First-principles data

1. SiNb₂N₃ in P3̄m1, -2.4% biaxial strain parallel to (0001): SevenNet-l3i5 (machine-learned potential) atomic volume 9.4 Å^3/atom
2. NbAs in I41md, +2% biaxial strain in the (001) plane: GGA-PBEsol (remark: without LO-TO splitting) ω_max(Γ) 253 cm^-1 [experiment: unstrained NbAs (non-centrosymmetric body-centred tetragonal (NbAs type), I41md): highest zone-centre phonon = 268.2 cm⁻¹ (single crystal, 300 K, polarized micro-Raman)]
3. NbRu in P-6m2: SevenNet-0 (machine-learned potential) atomic volume 16.2 Å^3/atom [experiment: NbRu (P4/mmm): volume = 15.21 Å³/atom (diffraction)]
4. CoAg₃Cu₂ in P4mm, under an applied pressure of 4.5 GPa: GGA-PBE magnetic moment 0.25 μB/atom
5. ordered In₀.₂Ga₀.₈Sb in R3m, -1% biaxial strain parallel to (0001): PET-OMat-S (machine-learned potential) energy relative to the unstrained structure 1.821 meV per atom, average of the two in-plane principal stresses (tension taken as positive) -0.961 GPa
6. GaB₂N₃ in C2/m: LDA (remark: doubtful) directionally averaged hole effective mass (harmonic mean) 0.811 m_0
7. RuNiGeSi in P2₁, uniaxial [010] strain of -0.5%: GGA-PBEsol maximum first-shell bond length around silicon 2.982 Å, average transverse strain 0.183 %
8. Pd4GeSi3 in Pm, +3.6% biaxial strain in the (001) plane: PET-OMat-S (machine-learned potential) energy relative to the unstrained structure 20.67 meV per atom, average of the two in-plane principal stresses (tension taken as positive) 5.896 GPa
9. antifluorite K2O in Fm-3m: r²SCAN computed band-gap energy 2.01 eV
10. Ca₆SnGeO₂ in P4/mmm, +2.4% biaxial strain parallel to (001), zero out-of-plane strain: PBE+D3(BJ) energy relative to the unstrained structure 10.71 meV per atom, average of the two in-plane principal stresses (tension taken as positive) 3.241 GPa
11. TiO₂ in Fd3̄m, -0.75% biaxial strain parallel to (110): GGA-PBEsol (remark: doubtful) directionally averaged hole effective mass (harmonic mean) 1.277 m_0 [experiment: unstrained TiO2 (anatase, I41/amd): hole mass = 0.8 m_e (298 K)]
12. Cs₂PbO₃ in Cmc2₁, under an applied pressure of 1 GPa: GGA-PBEsol atomic volume 21.7 Å^3/atom
13. Pb₂Si₆C₅Ge₃ in P3m1: GFN1-xTB (tight binding) atomic volume 16.7 Å^3/atom
14. NbCoCu in Imma: GGA-PBEsol magnetic moment 0.09 μB/atom
15. YSc₄AlN₆ in P4mm, -2% biaxial strain parallel to (001): MACE-MPA-0 (machine-learned potential) atomic volume 11.6 Å^3/atom
16. Ba₂ZrTiO₆ in P4/mmm, under +1.5% shear between [001] and [110]: rigid-ion Morse (force field) energy relative to the unstrained structure 0.979 meV per atom, shear stress 1.521 GPa
17. CSiO4 in P-3m1: GGA-PBE (remark: doubtful) conduction-band effective mass 0.42 m_0
18. Sn2Zn3O5 in Imm2: AM05 conduction-band effective mass 0.53 m_0
19. NbAlN in P31m: MACE-MPA-0 (machine-learned potential) compression modulus 228 GPa
20. BeZnS2 in P3m1: r2SCAN+D3(BJ) directionally averaged hole effective mass (harmonic mean) 0.574 m_0
21. LiH in Fm-3m: GW (G₀W₀@PBE) computed smallest direct gap 4.834 eV
22. ordered Sn₀.₁₂₅Si₀.₈₇₅C in R3m: GFN1-xTB (tight binding) directionally averaged hole effective mass (harmonic mean) 1.568 m_0
23. hexagonal BaVS₃: r²SCAN D(E) averaged from about 0.2 eV below to about 0.2 eV above EF 0.454 states/eV per atom, spin polarisation in the vicinity of the Fermi level 90.64 %, largest local spin magnetic moment μ_spin 1.129 Bohr magnetons
24. Ta₅NbC₆ in Pmmm, +1.5% biaxial strain parallel to (001): RPBE computed band-gap energy 0.00 eV
25. TiHfNbN₃ in P3m1: GGA-PBE D(E) averaged from about 0.2 eV below to about 0.2 eV above EF 0.390 states/eV per atom
26. MgZn3S4 in R-3m: PBE+D3(BJ) computed smallest direct gap 0.453 eV [experiment: Zn0.75Mg0.25S (alloy, P63mc): band gap = 3.95 eV (film, 300 K, optical transmission)]
27. InAlB₂N₄ in Pm, +2% biaxial strain parallel to (010): r²SCAN conduction-band effective mass 0.32 m_0
28. La2I3Br3 in P-6, -2% biaxial strain in the (11-20) plane: GGA-PBEsol atomic volume 33.1 Å^3/atom
29. ordered Ge₁.₅Si₁.₅N₄ in R3: GGA-PBEsol (remark: doubtful) formation energy from the elements -0.65 eV/atom
30. MgCdZn2S4 in P3m1, +1.5% uniaxial strain along [0001]: PBE0@PBE computed smallest direct gap 3.413 eV
31. moganite (SiO₂) in C2/c, uniaxial [001] strain of +1%: GGA-PBEsol (remark: doubtful) directionally averaged hole effective mass (harmonic mean) 2.899 m_0
32. ordered Sn₀.₂Si₀.₃Ge₀.₅ in I4̄m2: GGA-PBE (remark: doubtful: it includes the strain energy of another functional's geometry) formation energy from the elements 0.10 eV/atom